Computed values

r2SCAN meta-GGA gives tetragonal VRh4 (I4/m) a mass density of 11.34 g/cc, a mean distance to the closest neighbouring atom of 2.639 angstrom, a cell parameter a of 5.951 angstrom, a lattice constant c of 3.824 angstrom and an avg. NN distance at the V site (12 neighbors) of 2.671 angstrom. HSE06 hybrid DFT gives orthorhombic SrMgZn2H8 (Cmmm) a mass density of 3.106 g/cc, a mean distance to the closest neighbouring atom of 1.869 angstrom, a cell parameter a of 5.862 angstrom, a cell parameter along the b axis of 6.816 angstrom, a lattice constant c of 6.711 angstrom and a mean H–neighbor distance (2 nearest neighbors) of 1.927 angstrom. r2SCAN meta-GGA predicts that NaYIn2Cl6 (R3) has a mass density of 3.109 g/cc, a mean distance to the closest neighbouring atom of 2.756 angstrom, a cell parameter a of 7.498 angstrom, a lattice constant c of 18.24 angstrom and an avg. NN distance at the Y site (6 neighbors) of 2.638 angstrom. In the lab, CuInS2 (P-4m2) shows a = 3.932, c = 5.498 Å (single crystal, single-crystal X-ray diffraction). In the lab, CuInS2 (chalcopyrite, I-42d) shows a density of 4.75 g/cm³. r2SCAN meta-GGA gives CuAu-ordered CuInS2 (P-4m2) a mass density of 4.746 g/cc, a mean distance to the closest neighbouring atom of 2.357 angstrom, a cell parameter a of 3.932 angstrom, a lattice constant c of 5.488 angstrom and a minimum nearest-neighbour distance for Cu of 2.314 angstrom. r2SCAN meta-GGA predicts that InAl3SbAs3 (Pm) has a mass density of 4.371 g/cc, a mean distance to the closest neighbouring atom of 2.502 angstrom, a cell parameter a of 6.868 angstrom, a cell parameter along the b axis of 4.160 angstrom, a lattice constant c of 7.211 angstrom and a β (conventional cell) of 90.01 °. HSE06 hybrid DFT predicts that trigonal Na3Ta2BiO9 (P-3m1) has a mass density of 6.852 g/cc, a mean distance to the closest neighbouring atom of 2.135 angstrom, a cell parameter a of 5.633 angstrom, a lattice constant c of 6.913 angstrom and an avg. NN distance at the Na site (12 neighbors) of 2.819 angstrom. r2SCAN meta-GGA predicts that rhombohedral Ge2HfN4 (R3m) has a mass density of 8.040 g/cc, a mean distance to the closest neighbouring atom of 1.974 angstrom, a cell parameter a of 6.010 angstrom, a lattice constant c of 15.05 angstrom and an average Hf-site bond length (first coordination sphere) of 2.098 angstrom. r2SCAN meta-GGA predicts that hexagonal Fr6S2IBr (P-6m2) has a mass density of 4.842 g/cc, a mean distance to the closest neighbouring atom of 3.517 angstrom, a cell parameter a of 8.597 angstrom, a lattice constant c of 8.623 angstrom and an avg. NN distance at the S site (6 neighbors) of 3.321 angstrom. r2SCAN meta-GGA gives Sc5YN6 (P-3m1) a mass density of 4.592 g/cc, a mean distance to the closest neighbouring atom of 2.281 angstrom, a cell parameter a of 3.236 angstrom, a lattice constant c of 15.86 angstrom and an avg. NN distance at the Y site (6 neighbors) of 2.369 angstrom. r2SCAN meta-GGA gives Sn3SeTeS (C2) (remark: doubtful: the cells may differ in a second way, such as a distortion that only some of them made, so their differences needn't come from the stated change) a mass density of 5.739 g/cc and a mean distance to the closest neighbouring atom of 2.865 angstrom. r2SCAN meta-GGA predicts that tetragonal Ir2ZnGe (P4/mmm) has a mass density of 15.66 g/cc, a mean distance to the closest neighbouring atom of 2.608 angstrom, a cell parameter a of 3.022 angstrom, a lattice constant c of 6.067 angstrom and an avg. NN distance at the Ge site (8 neighbors) of 2.596 angstrom. r2SCAN meta-GGA predicts that tetragonal Cs2SnCl4I2 (I4/mmm) has a mass density of 3.912 g/cc, a mean distance to the closest neighbouring atom of 2.860 angstrom, a cell parameter a of 8.017 angstrom, a lattice constant c of 10.30 angstrom and a ⟨d_NN⟩ for Cl of 2.478 angstrom. r2SCAN meta-GGA predicts that cubic Pb6SiO8 (F-43m) has a mass density of 7.706 g/cc, a mean distance to the closest neighbouring atom of 1.999 angstrom, a cell parameter a of 10.64 angstrom and an avg. NN distance at the Pb site (2 neighbors) of 2.173 angstrom. HSE06 hybrid DFT predicts that KCuS (Cmcm) has a mass density of 3.390 g/cc, a mean distance to the closest neighbouring atom of 2.646 angstrom and a mean S–neighbor distance (3 nearest neighbors) of 2.313 angstrom. r2SCAN meta-GGA predicts that monoclinic Li2AcInSe3S (Cm) has a mass density of 5.287 g/cc, a mean distance to the closest neighbouring atom of 2.592 angstrom, a cell parameter a of 8.012 angstrom, a cell parameter along the b axis of 9.983 angstrom, a lattice constant c of 6.321 angstrom and a β (conventional cell) of 129.1 °. r2SCAN meta-GGA predicts that Pd6CuAg2Zn3 (P-1) has a mass density of 10.49 g/cc, a mean distance to the closest neighbouring atom of 2.609 angstrom, a cell parameter a of 5.613 angstrom, a cell parameter along the b axis of 5.933 angstrom, a lattice constant c of 6.109 angstrom and a mean Cu–neighbor distance (12 nearest neighbors) of 2.734 angstrom. r2SCAN meta-GGA predicts that rhombohedral K4AgCl5 (R-3m) has a mass density of 2.561 g/cc, a mean distance to the closest neighbouring atom of 3.037 angstrom, a cell parameter a of 4.339 angstrom, a lattice constant c of 52.69 angstrom and an avg. NN distance at the K site (6 neighbors) of 3.117 angstrom. Experimentally, SrO (Fm-3m) has a density of 4.9 g/cm³ and a = 5.16 Å (rocksalt, 298 K). DFT (PBEsol) gives rocksalt strontia (Fm-3m) a mass density of 5.085 g/cc, a mean distance to the closest neighbouring atom of 2.567 angstrom, a cell parameter a of 5.134 angstrom and an avg. NN distance at the Sr site (6 neighbors) of 2.567 angstrom. DFT (PBEsol) gives monoclinic AuInS4 (C2/m) a mass density of 6.084 g/cc, a mean distance to the closest neighbouring atom of 2.353 angstrom, a cell parameter a of 11.46 angstrom, a cell parameter along the b axis of 3.690 angstrom, a lattice constant c of 6.649 angstrom and a β (conventional cell) of 121.3 °. r2SCAN meta-GGA gives orthorhombic digallium triselenide (Imm2) a mass density of 4.946 g/cc, a mean distance to the closest neighbouring atom of 2.382 angstrom, a cell parameter a of 3.856 angstrom, a cell parameter along the b axis of 11.64 angstrom, a lattice constant c of 5.627 angstrom and an average Se-site bond length (first coordination sphere) of 2.428 angstrom. r2SCAN meta-GGA predicts that tetragonal Mo4CoSi (I422) has a mass density of 9.223 g/cc, a mean distance to the closest neighbouring atom of 2.498 angstrom, a cell parameter a of 5.937 angstrom, a lattice constant c of 4.809 angstrom and an avg. NN distance at the Mo site (15 neighbors) of 2.892 angstrom. r2SCAN meta-GGA gives BaCdCuAs2 (I-4m2) a mass density of 6.511 g/cc, a mean distance to the closest neighbouring atom of 2.802 angstrom, a cell parameter a of 4.263 angstrom, a lattice constant c of 13.00 angstrom and an avg. NN distance at the Cd site (4 neighbors) of 2.639 angstrom. HSE06 hybrid DFT predicts that tetragonal SrYNO (P4/mmm) has a mass density of 5.433 g/cc, a mean distance to the closest neighbouring atom of 2.478 angstrom, a cell parameter a of 3.505 angstrom, a lattice constant c of 5.138 angstrom and an avg. NN distance at the Sr site (6 neighbors) of 2.509 angstrom. r2SCAN meta-GGA gives tetragonal ScTaAu8 (P4/m) a mass density of 17.14 g/cc, a mean distance to the closest neighbouring atom of 2.849 angstrom, a cell parameter a of 6.553 angstrom, a lattice constant c of 4.065 angstrom, a mean Ta–neighbor distance (12 nearest neighbors) of 2.882 angstrom and a mean Sc–neighbor distance (12 nearest neighbors) of 2.912 angstrom.